HSE predicts that tetragonal BaCuTeF (P4/nmm, tetragonal) (structure from r2SCAN relaxation) has a calculated min. direct gap of 1.94 eV. Experiment gives BaCuTeF (P4/nmm) a band gap of 2.3 eV (P4/nmm, 298 K, bulk).
r²SCAN gives monoclinic Bi₂CdS₄ (C2/m, monoclinic) a ΔE_f of -0.53 eV/atom.
revTPSS predicts that monoclinic Na₂In₂GeS₆ (Cc, monoclinic) has an average volume per atom of 26.1 Å^3/atom. As measured, it has a volume of 25.07 Å³/atom (293 K, diffraction).
HSE06+D3 predicts that orthorhombic Ba₂YCu₄O₈ (Cmmm, orthorhombic) has an isotropic shear modulus of 40.7 GPa, a polycrystalline Young's modulus E of 110 GPa, a ν_iso of 0.352, an elastic modulus C11 of 300 GPa, an elastic modulus C12 of 73.1 GPa and an elastic modulus C13 of 110 GPa.
r²SCAN gives δ-AlO(OH) (Pmn2₁, orthorhombic) an average volume per atom of 7.0 Å^3/atom. As measured, it has a volume of 7.05 Å³/atom (diffraction).
HSE predicts that orthorhombic BaHo₂ZnO₅ (Pnma, orthorhombic) has a cell parameter a of 12.265 Å, a b lattice parameter of 5.675 Å and a lattice parameter c of 7.042 Å. Experiment gives it a = 7.071, b = 12.342, c = 5.712 Å (orthorhombic green phase (BaY2CuO5 type), (Pbnm setting, x-ray powder Rietveld refinement, on the paper's own axes).
revPBE+D3 predicts that tetragonal CoSb₂O₆ (P4₂/mnm, tetragonal) (remark: D3 may have made this false) has an average volume per atom of 11.6 Å^3/atom. As measured, CoSb2O6 (P42/mnm) has a volume of 11.14 Å³/atom (diffraction).
revTPSS predicts that hexagonal CaZnOS (P6₃mc, hexagonal) has a cell parameter a of 3.762 Å and a lattice parameter c of 11.341 Å. Experiment gives CaZnOS (P63mc) a = 3.757, c = 11.404 Å.
HSE gives sillenite-type Bi₁₂GeO₂₀ a ΔE_f of -1.19 eV/atom.
GGA-PBEsol gives 1T-ZrSe2 (P-3m1) (remark: without LO-TO splitting) a highest phonon wavenumber at q = 0 (without LO–TO splitting) of 247 1/cm.
MS2 gives rhombohedral perovskite PrAlO₃ a bulk modulus B of 206 GPa.
vdW-DF2 gives FeSi-type CrSi a cell parameter a of 4.677 Å. Measurements on CrSi (P213) find a = 4.629 Å (B20 (FeSi type), X-ray diffraction).
HSE predicts that scheelite-type BaMoO4 (I41/a) has a cell parameter a of 5.622 Å and a lattice parameter c of 12.797 Å. Experiment gives BaMoO4 (I41/a) a = 5.58, c = 12.82 Å (tetragonal).
r2SCAN+D4 gives orthorhombic CsB₃O₅ (P2₁2₁2₁, orthorhombic) a cell parameter a of 6.190 Å, a b lattice parameter of 8.498 Å and a lattice parameter c of 9.171 Å. Measurements on it find a = 6.18, b = 8.48, c = 9.17 Å (diffraction, on the paper's own axes).
AM05 gives orthorhombic LuSi (Cmcm, orthorhombic) a cell parameter a of 4.097 Å, a b lattice parameter of 10.168 Å and a lattice parameter c of 3.722 Å. In experiments on it, a = 4.15, c = 3.75 Å (on the paper's own axes).
r2SCAN, corrected for spin-orbit coupling gives orthorhombic Cs₂HgSe₂ (Pbam, orthorhombic) a ΔE_f of -1.06 eV/atom.